## TiTa2Nb5C4 [P3m1, trigonal], point defect Sc_Ti, 1-in-4 replacement
DFT-PBEsol results
substitution energy E_sub: 0.71 eV

## CuCNS [P6_3mc, hexagonal], point defect Sn_S, 1-in-8 replacement
DFT (LDA) results
remark: doubtful
calculated maximum gap around the Fermi energy: 0.899 eV
measured: undoped CuCNS (P63mc): band gap = 3.6 eV

## Ti5WRu4 [P4/mmm], (101) surface, 9.0 Å film
DFT-PBEsol results
γ_surf: 3.14 J/m^2

## Zn3Ga2Ge3N8 [Cmm2], Bi substituting for Ge (site 2 of 2), 1 in 6
v2-sregTM results
density of states N(E) averaged over approximately EF ± 0.4 eV: 0.092 states/eV per atom

## ScTi2PtN [I4/mcm], neutral Ti vacancy, 30-atom cell, from the pure elements
DFT-r2SCAN results
defect formation enthalpy ΔHf: 3.58 eV

## LaTaO4 [I4_1/a, tetragonal]
vdW-DF2 results
remark: doubtful: it includes the strain energy of another functional's geometry
enthalpy of formation: -3.63 eV atom⁻¹

## Mg2Cd3S4Te [R3m], (11-20) surface, 8.3 Å film
DFT-PBEsol results
IP: 5.78 eV

## CoPSe [P213], (001) surface, 13.8 Å film
HSEsol results
electron affinity (EA): 4.61 eV

## ordered HfS1.5Se0.5 [Pm, monoclinic], 2D form, 1-layer
HSE06+D3 results
electron affinity (EA): 4.94 eV

## ordered PbSe0.5Te0.5 (100) surface [Pmn2_1, orthorhombic], 6.8 Å thick film
WC results
calculated Eg: 0.56 eV
measured: bulk PbSe0.5Te0.5 (alloy, Fm-3m): band gap = 0.3 eV (300 K, optical gap)

## NiAuIn4 [P4/mmm, tetragonal], neutral point defect H_i, 24-atom simulation cell, with respect to the elemental phases
DFT-r2SCAN results
defect formation enthalpy ΔHf: 0.36 eV

## La4H8BrCl3 [Pm, monoclinic]
r2SCANh results
remark: doubtful: it includes the strain energy of another functional's geometry
alloy formation enthalpy from the R-3m parent compounds LaH2Br and LaH2Cl: 0.345 meV atom⁻¹

## ZnGa4GeN6 [Cm], neutral Ge-on-N antisite (site 3 of 4), 36-atom cell
DFT-PBEsol results
remark: doubtful
total spin moment per cell: 0.419 μ_B
largest on-site spin moment: 0.079 μ_B

## In3Al3N4P2 [P1], neutral Al vacancy (site 2 of 3), 24-atom cell, from the pure elements
DFT-HSE06 results
remark: doubtful: it includes the strain energy of another functional's geometry
defect formation enthalpy ΔHf: 3.47 eV

## YbIr2 [Fd-3m, cubic], neutral point defect V_Ir, ytterbium-rich, 24 atoms/cell
rSCAN results
remark: doubtful: it includes the strain energy of another functional's geometry
defect formation enthalpy ΔHf: 0.68 eV

## InGaAl2P4 [I-4], neutral In interstitial, 32-atom cell, from the pure elements
DFT-PBEsol results
defect formation enthalpy ΔHf: 4.44 eV

## TiCoAl4 (010) surface [Amm2, orthorhombic], 9.8 Å thick film
vdW-DF3-opt2 results
workfunction: 4.40 eV

## Sc8AgGa2 (110) surface [C2/m, monoclinic], 8.9 Å thick film
DFT (LDA) results
density of states N(E) averaged over approximately EF ± 0.2 eV: 1.469 states/eV per atom

## Mg4GaSn5 (110) surface [P4/mmm, tetragonal], 7.1 Å thick film
r2SCAN+D3(BJ)-ATM results
density of states N(E) averaged over approximately EF ± 0.2 eV: 0.435 states/eV per atom

## Ba2AgO4 (001) surface [I4/mmm, tetragonal], 19.3 Å thick film
DFT-r2SCAN results
density of states N(E) averaged over approximately EF ± 0.2 eV: 0.143 states/eV per atom

## Zr2TaGe2 (100) surface [P4/mbm, tetragonal], 10.4 Å thick film
MS-PBEl results
remark: doubtful: it includes the strain energy of another functional's geometry
γ_surf: 2.40 J/m^2

## RhBi4 [C2/m, monoclinic], neutral point defect N_i, rhodium-rich, 30 atoms/cell
optB86b-vdW results
remark: doubtful: it includes the strain energy of another functional's geometry
defect formation enthalpy ΔHf: 1.86 eV

## ZrSi2 [C2/c], Bi substituting for Si (next to 4 Si and 4 Zr), 1 in 20
r2SCAN+rVV10+SOC results
density of states N(E) averaged over approximately EF ± 0.4 eV: 0.309 states/eV per atom

## Rh2B, slab model of the (001) surface, approximately 8 Å thick, with Pd on the outermost Rh sites
DFT-r2SCAN results
density of states N(E) averaged over approximately EF ± 0.2 eV: 0.666 states/eV per atom